According to r2SCAN+U, KFe₂F₇ in I4/mmm has an energy of formation of -2.67 eV per atom. At the DFT-PBE level, alpha-TeO2 in P41212 shows a volume of 15.9 Å³ per atom. Experiment gives it a volume of 14.70 Å³/atom (diffraction). According to DFT-HSE06, wurtzite magnesium telluride has a calculated least direct gap of 3.37 eV. When it is measured, the band gap is 3.49 eV (β, wurtzite, direct). At the DFT-r2SCAN level, Ba₂Bi₂O₅ in C2/m shows a volume of 20.9 Å³ per atom. At the DFT-PBE level, HfF4 in I4/mmm shows a density of 5.83 g/cm³ and a cohesive energy of 5.85 eV/atom. As measured, HfF4 (C2/c) has a cohesive energy of 5.97 eV per atom (heats of formation). As measured, HfF4 (monoclinic, C2/c) has a density of 7.1 g/cm³ (298 K). At the r2SCAN+rVV10 level, Pb2PrI7 in P-1 (remark: 4f moments left out) shows a net moment of 0.00 μB per atom. According to DFT-r2SCAN, MnGa2 in P4/mmm has a density of 6.72 g/cm³, an energy above competing phases of 25 meV/atom, a cohesive energy of 3.13 eV/atom and a states at Fermi level of 0.39 per eV per atom. According to DFT-r2SCAN, Mg2VO3 in Imm2 has a density of 4.30 g/cm³ and an energy above competing phases of 18 meV/atom. At the DFT-r2SCAN level, AgTe₃ in Im3̄m shows a density of 7.13 g/cm³, an energy above competing phases of 24 meV/atom, a cohesive energy of 2.43 eV/atom and a states at Fermi level of 0.63 per eV per atom. According to r2SCAN+U, YCr₂O₆ in P3̄1m has a largest atomic moment of 1.60 μB, a magnetisation of 0.34 T, a size of the spin polarisation at Fermi level of 100 % and a lead of parallel spins over the best other order of 43 meV per magnetic atom. According to DFT-PBE, RuGa₃ in P4₂/mnm has a density of 7.12 g/cm³, an energy above competing phases of -79 meV/atom and a cohesive energy of 4.03 eV/atom. At the r2SCAN with spin-orbit coupling in second variation level, HfCoAs₂ in P3̄m1 shows an orbital moment of the most magnetic atom in r2SCAN of 0.067 μB. According to DFT-r2SCAN, La₂NiH₆ in P3m1 has a net moment of 0.00 μB per atom. According to r2SCAN+rVV10, EuIn₂P₂ in P6₃/mmc has an energy of formation of -0.80 eV per atom. At the DFT-HSE06 level, Mg₃GaN₃ in R3m shows a net moment of 0.00 μB per atom. According to r2SCAN+rVV10, manganese bismuth telluride in R3̄m has a density of 7.30 g/cm³, an energy above competing phases of 4 meV/atom and a cohesive energy of 2.99 eV/atom. According to r2SCAN+rVV10, FeOCl·H2O in P21 has a lead of parallel spins over the best other order of -301 meV per magnetic atom. At the r2SCAN+rVV10 level, Rb₂PtSe₅ in P2₁/m shows a density of 5.63 g/cm³, an energy above competing phases of 49 meV/atom and a cohesive energy of 3.38 eV/atom. At the DFT-r2SCAN level, ScZr₂CS₂ in R3̄m shows a density of 5.17 g/cm³, an energy above competing phases of 45 meV/atom, a cohesive energy of 6.52 eV/atom and a states at Fermi level of 0.67 per eV per atom. According to DFT-r2SCAN, U₂HfO₆ in P2₁/m has a largest atomic moment of 1.64 μB. According to DFT-r2SCAN, ScMnAl in P4₁22 has a volume of 17.4 Å³ per atom. At the r2SCAN+rVV10 level, YBiSe₃ in R3m shows a net moment of 0.00 μB per atom. According to r2SCAN+D3, magnesium hydroxide in Fdd2 has an energy of formation of -1.86 eV per atom. Experiment gives Mg(OH)2 (brucite, P-3m1) a formation enthalpy of -924.66 kJ/mol (298.15 K). According to r2SCAN+U, MnRhF₆ in P1̄ has a net moment of 0.00 μB per atom.